Calculated properties

[r2SCAN] LiLuNiPb in F-43m: hole effective mass m_h* harmonically averaged over directions = 0.218 m₀
[r2SCAN] ordered PbS0.2Te0.8 in R-3m, +1.5% biaxial strain in the (11-20) plane: hole effective mass m_h* harmonically averaged over directions = 0.149 m₀, energy difference ΔE with respect to the unstrained lattice = 3.692 meV per atom, average in-plane stress (tensile positive) = 1.177 GPa
[PBEsol] YbH4P2 in I4_1/amd (remark: 4f levels left out): hole effective mass m_h* harmonically averaged over directions = 0.564 m₀
[r²SCAN+rVV10] FrTlMnF5 in Pmmm (remark: doubtful): hole effective mass m_h* harmonically averaged over directions = 2.620 m₀
[r2SCAN] La2Zr2O7 (lanthanum zirconium oxide) in C2/m, +1.5% biaxial strain in the (001) plane (remark: doubtful): hole effective mass m_h* harmonically averaged over directions = 1.757 m₀
[LDA] C4H12Si in Pnma: hole effective mass m_h* harmonically averaged over directions = 2.018 m₀
[WC] CrAlF6 in R-3 (remark: doubtful): hole effective mass m_h* harmonically averaged over directions = 6.083 m₀
[mBJ] Al2Si2O7 in P2_1/m: hole effective mass m_h* harmonically averaged over directions = 2.422 m₀
[PBEsol] Ba2AlNbO6 (barium aluminum niobate) in Fm-3m, -1% biaxial strain in the (111) plane (remark: doubtful: the result may have an error that comes from the set-up or the analysis): hole effective mass m_h* harmonically averaged over directions = 1.210 m₀
[PBEsol] CsGeTaS5 in P-1, +3.6% biaxial strain in the (001) plane, other dimensions held (remark: doubtful): hole effective mass m_h* harmonically averaged over directions = 1.610 m₀
[HSE06] Mg2LaBiO6 in R3 (remark: doubtful): hole effective mass m_h* harmonically averaged over directions = 2.473 m₀
[r²SCAN+D3(BJ)-ATM] C7H3ClN2O2 in P-1, at 1.5 GPa (remark: doubtful): hole effective mass m_h* harmonically averaged over directions = 3.795 m₀
[rev-vdW-DF2] WMo2S2Se4 in P3m1: hole effective mass m_h* harmonically averaged over directions = 0.961 m₀
[PBEsol+D3(BJ)] SnCl3Br in Pmn2_1: hole effective mass m_h* harmonically averaged over directions = 2.566 m₀
[rev-vdW-DF2] 3R-moly disulfide in R3m, +6.75% shear strain between [11-20] and [0001]: hole effective mass m_h* harmonically averaged over directions = 0.745 m₀, energy difference ΔE with respect to the unstrained lattice = 4.476 meV per atom, stress in shear = 1.153 GPa [measured: unstrained MoS2 (2H, P63/mmc): hole mass = 0.8 m_e (in the basal plane, 20 K, ARPES)]
[PBEsol] Ba2SnSe2S2 in P21/m (remark: doubtful): hole effective mass m_h* harmonically averaged over directions = 0.387 m₀
[PBEsol+D3(BJ)] SrHOI in C2/m (remark: doubtful): hole effective mass m_h* harmonically averaged over directions = 1.262 m₀
[r2SCAN] AgCd2GaS4 in Pmn21, -1.5% biaxial strain in the (001) plane: hole effective mass m_h* harmonically averaged over directions = 0.515 m₀, energy difference ΔE with respect to the unstrained lattice = 3.610 meV per atom, average in-plane stress (tensile positive) = -1.519 GPa
[WC] delta-oxovanadium(V) phosphate (remark: doubtful): hole effective mass m_h* harmonically averaged over directions = 6.022 m₀
[PBEsol] LaLuO3 in Imma: hole effective mass m_h* harmonically averaged over directions = 0.943 m₀, modulus of rigidity (Hill average) = 66.39 GPa, Young's modulus (Voigt–Reuss–Hill average) = 173.1 GPa, Voigt-Reuss-Hill Poisson ratio ν_VRH = 0.304, longitudinal acoustic velocity (polycrystalline average) = 5.339 km s⁻¹
[MGGAC] Ba5SSe4 in Immm: hole effective mass m_h* harmonically averaged over directions = 0.625 m₀
[GAM] Xe (xenon) in Fm-3m, at 2 GPa: hole effective mass m_h* harmonically averaged over directions = 1.024 m₀
[r2SCAN] Mg2CuAlS4 in I-42m (remark: doubtful): hole effective mass m_h* harmonically averaged over directions = 1.808 m₀
[PBEsol] SrSnF6 in R-3m (remark: doubtful): hole effective mass m_h* harmonically averaged over directions = 2.723 m₀
[r2SCAN] NaLi2Y3S6 in C2/m: hole effective mass m_h* harmonically averaged over directions = 0.969 m₀, modulus of rigidity (Hill average) = 31.81 GPa, Young's modulus (Voigt–Reuss–Hill average) = 78.71 GPa, Voigt-Reuss-Hill Poisson ratio ν_VRH = 0.237, longitudinal acoustic velocity (polycrystalline average) = 5.345 km s⁻¹
[r2SCAN] ordered Cd0.75Hg0.25S0.25Se0.75 in Pm: hole effective mass m_h* harmonically averaged over directions = 0.205 m₀, median of the optical transition energies = 4.746 eV
[r2SCAN] BaSr2S3 in C2/m: hole effective mass m_h* harmonically averaged over directions = 0.590 m₀, energy relative to the Immm ordering = -3.493 meV per atom
[LMBJ] BeMg2SSe2 in Imm2 (remark: doubtful): hole effective mass m_h* harmonically averaged over directions = 0.729 m₀
[HSE06+D3] CO2 in P42/mnm, at 3 GPa (remark: doubtful: two programs disagree under rVV10): hole effective mass m_h* harmonically averaged over directions = 2.334 m₀
[mBJ] PbZn2O3 in Immm (remark: doubtful): hole effective mass m_h* harmonically averaged over directions = 1.103 m₀
[optB88-vdW] KB2SbO6 in R-3 (remark: doubtful): hole effective mass m_h* harmonically averaged over directions = 4.445 m₀
[PBEsol] CuGaSi2O6 in R3, -1% biaxial strain in the (0001) plane (remark: doubtful: two programs disagree under PBEsol): hole effective mass m_h* harmonically averaged over directions = 4.280 m₀